Computed values

ordered K$_{0.5}$Li$_{0.5}$CuTe [P$\bar{3}$m1] / WC / calculated E$_g$ (direct) 1.015 eV
InAu [P4/mmm] / GGA-PBE / electronic DOS in a window of about ±0.2 eV centered on the Fermi energy 0.317 states/eV per atom / Fermi velocity averaged over the Fermi surface 11.50 10⁵ m/s
Bi$_3$LaO$_8$ [Cm] / MACE-MPA-0 (machine-learned potential) (remark: without LO-TO splitting) / highest optical phonon frequency at Γ 605 cm-1
ordered W$_{0.25}$Mo$_{0.75}$S$_{0.25}$Se$_{1.75}$, isolated sheet, isotropic in-plane strain of +2% / WC / conduction-band effective mass 0.40 mₑ
BiFeO3 [P4mm], -1.5% biaxial strain in the (001) plane / rev-vdW-DF2 / lattice parameter along the a axis 3.659 angstrom / cell length c 4.837 angstrom / crystallographic density D$_x$ 8.022 g/cc / average distance from each atom to its closest neighbor 1.991 angstrom / smallest first-neighbour distance of oxygen 1.862 angstrom / longest O bond length in the first coordination shell 1.954 angstrom; vs experiment: unstrained BiFeO3 (rhombohedral R3c): density 8.33 g/cm³ (powder, X-ray density, XRD Rietveld)
NiCo$_2$Si$_6$ [I4/mmm], ε_[100] = +2%, uniaxial / GGA-PBE / cell length c 15.95 angstrom / crystallographic density D$_x$ 4.880 g/cc / average distance from each atom to its closest neighbor 2.316 angstrom / smallest first-neighbour distance of silicon 2.301 angstrom / longest Si bond length in the first coordination shell 2.359 angstrom / mean lateral strain ε$_{lat}$ -0.568 %
AlGa$_2$As$_3$ [P3m1] / PET-MAD-S 1.6 (machine-learned potential) / compression modulus 65 GPa
AlTi$_3$HfN$_3$ [P$\bar{3}$m1], ε_[0001] = +1%, uniaxial / LDA / lattice parameter along the a axis 2.989 angstrom / cell length c 23.73 angstrom / crystallographic density D$_x$ 7.077 g/cc / average distance from each atom to its closest neighbor 2.184 angstrom / smallest first-neighbour distance of nitrogen 2.051 angstrom / longest N bond length in the first coordination shell 2.177 angstrom
ordered Rb$_{0.5}$Na$_{0.5}$PbCl$_3$ [P4/mmm], at 3 gigapascals / HSE06+D3(BJ) / calculated E$_g$ (direct) 2.047 eV
w-boron nitride, ε_[0001] = +0.5%, uniaxial / PBE+D3(BJ) / average volume per atom 5.9 Å^3/atom; vs experiment: unstrained BN (F-43m): volume 5.91 Å³/atom (diffraction)
CoPdSe$_2$ [R$\bar{3}$m], ε$_{biax}$ = +2.4% in the (0001) plane / GGA-PBE / (0001) out-of-plane strain -1.225 %
PdSr$_2$O$_3$ [Immm], ε$_{biax}$ = -0.75% in the (100) plane / r²SCAN (remark: without LO-TO splitting) / highest optical phonon frequency at Γ 660 cm-1